[DFT (PBE)] WSe₃ (space group P4/nmm, #129) (remark: doubtful): V/N = 38 Å³ per atom
[PET-OMat-S (machine-learned potential)] AgSn (space group R-3m): formation enthalpy = 0.0 eV/atom
[DFT (PBE)] WMoO₆ (space group P2₁/m, #11), (001) biaxial strain, ε = +3% (remark: doubtful): energy difference ΔE with respect to the unstrained lattice = 18.04 meV atom⁻¹
[PBE0@PBE] SnGeSi2O8 (space group Pm), +1.6% uniaxial strain along [001]: theoretical band gap E_g = 5.0 eV
[PET-OMAD-S (machine-learned potential)] Cd₃HgZnSe₅ (space group P1, #1), ordering with Cm symmetry, 33% of pairs unlike: V/N = 27 Å³ per atom
[PET-OMAD-S (machine-learned potential)] SnSeTe, ultrathin sheet, lattice parameters set to MoSeTe values (remark: without LO-TO splitting): top zone-centre optical mode = 174 1/cm
[DFT (PBEsol)] Ag₆InSi (space group P4/mmm, #123), (001) biaxial strain, ε = +1%: theoretical band gap E_g = 0.0 eV
[DFT (PBEsol)] In2Si2O7 (space group C2/m), +1% biaxial strain in the (001) plane: V/N = 12 Å³ per atom [experiment: unstrained In2Si2O7 (C2/m): volume = 11.89 Å³/atom (300 K, diffraction)]
[PET-OMAD-S (machine-learned potential)] Y₃Sc₂AlN₆ (space group P3m1, #156): formation enthalpy = -1.8 eV/atom
[DFT (r2SCAN)] PbO, sheet: ionization energy = 5.0 eV
[PET-MAD-S 1.6 (machine-learned potential)] TaNb₃C₄ (space group Pmm2, #25), (100) biaxial strain, ε = +2.4%: energy difference ΔE with respect to the unstrained lattice = 22.34 meV atom⁻¹, mean in-plane stress σ_∥ (positive = tensile) = 12.53 GPa
[PBEsol+D3(BJ)] β-CuSe: near-Fermi-level density of states (DOS, window half-width ≈ 0.4 eV) = 0.357 states/eV per atom
[DFT (PBE)] SiSn (space group P6₃mc, #186): energy per atom referenced to the P3̄m1 structure = -38.84 meV atom⁻¹
[PET-OMat-S (machine-learned potential)] Mn₂PtNi₅ (space group Pmmm, #47): V/N = 12 Å³ per atom
[SevenNet-l3i5 (machine-learned potential)] Nb₅MoC₃N₃ (space group P3m1, #156), (0001) biaxial strain, ε = -0.75%: energy difference ΔE with respect to the unstrained lattice = 1.655 meV atom⁻¹, mean in-plane stress σ_∥ (positive = tensile) = -3.258 GPa
[PW91] CoPt (space group Pm3̄m, #221): net magnetic moment μ = 1.2 μB per atom [experiment: CoPt (tetragonal, P4/mmm): saturation moment per atom = 1.18 μB]